Simulation summary

[optB86b-vdW] HfZrV2Si4 (hafnium zirconium vanadium silicide) (Pmmm) (remark: doubtful: it includes the strain energy of another functional's geometry): formation energy per atom = -0.34 eV atom⁻¹
[RPBE] BeZnSeTe (P3m1), +1.5% biaxial strain in the (0001) plane: conduction-band effective mass = 0.23 m₀
[GGA-PBEsol] cubic VFeSb: bulk modulus B = 179 GPa
[SevenNet-0 (machine-learned potential)] Zr3CN2 (P-3m1), +1% biaxial strain in the (0001) plane: atomic volume = 12.7 Å^3/atom
[GGA-PBEsol] Cd3ZnS4 (cadmium zinc sulfide) (Cmmm): atomic volume = 18.9 Å^3/atom
[GGA-PBE] NbN (niobium nitride) (Fm-3m): bulk modulus B = 309 GPa; vs experimental value: bulk modulus = 319 GPa (on a polycrystal)
[GGA-PBEsol] Ti2Si3C5 (P3m1), at 5 GPa: wavenumber of the lowest-lying optical phonon at the Brillouin zone centre (negative if imaginary) = 82.07 cm⁻¹
[r²SCAN] ZrV5CN5 (P3m1), +2% biaxial strain in the (0001) plane, other dimensions held: avg. NN distance r_NN = 2.093 Å, minimum first-shell coordination distance d_min of N = 2.065 Å, distance from nitrogen to the furthest atom in its first coordination sphere = 2.503 Å